Simulation summary

With HSE06, we obtain for Ba3Ge2H2O6 (R-3m) a calculated direct band gap of 5.74 eV. With G₀W₀@r2SCAN, we obtain for Ca4Y2WO8F4 (P-1) (start: r²SCAN) a minimum direct G0W0 band gap (r2SCAN starting point) of 5.79 eV and a direct QP gap minus fundamental QP gap (G_0W_0 from r2SCAN) of 0.04 eV. With r2SCAN, we obtain for TaNb3N4 (P-6m2) a volume per atom of 11 Å³ per atom. Calculations on CaPbV2O8 (C2/m) with r2SCAN+U yield a bulk modulus B of 60 GPa. Calculations on the (102) face of Li2HgZn2SnS6 (P-4) with r2SCAN yield a specific surface energy of 0.5 J m⁻². With HSE06, we obtain for Y3PON4 (I4/mcm) a calculated direct band gap of 2.87 eV and a calculated electronic band gap Eg with SOC included of 2.68 eV. Calculations on Y2MgGeO6 (Pmc2_1) with r2SCAN yield a modulus of rigidity of 77 GPa and a Young modulus of 195 GPa. Calculations on the (10-13) face of dithallium trisulfide (Tl2S3) (P3m1) with r2SCAN (remark: perhaps lowered by a distortion) yield a specific surface energy of 0.1 J m⁻². Calculations on CCTO (calcium copper titanium oxide) with r2SCAN yield a net spin moment of 0.0 μ_B/atom. Calculations on aluminium monotelluride (AlTe) (P-3m1) with r2SCAN+rVV10 yield a volume per atom of 31 Å³ per atom. As measured, Li2CdGeS4 (Pmn21) has a band gap of 3.05 eV (powder, diffuse reflectance). With HSE06+D3, we obtain for wurtzite-stannite Li2CdGeS4 a calculated direct band gap of 3.63 eV and a density ρ of 3.36 g/cc. With r2SCAN, we obtain for Mg5O4Te (P-42_1m) a calculated band-gap energy of 1.9 eV. With r2SCAN, we obtain for SrLuGaSiO6 (P2_1/c) a net spin moment of 0.0 μ_B/atom. With r2SCAN+rVV10, we obtain for Li3ScCl6 (P6_3/mcm) a bulk modulus B of 27 GPa. With r2SCAN, we obtain for a neutral vacancy on the Zn sublattice in Sr5Pt2Zn5 (C2/m) a vacancy-induced change in total magnetic moment of 0.00 μ_B. Calculations on LaAcN2 (Pmn21) with HSE06 yield a calculated direct band gap of 1.60 eV and a calculated electronic band gap Eg with SOC included of 1.32 eV.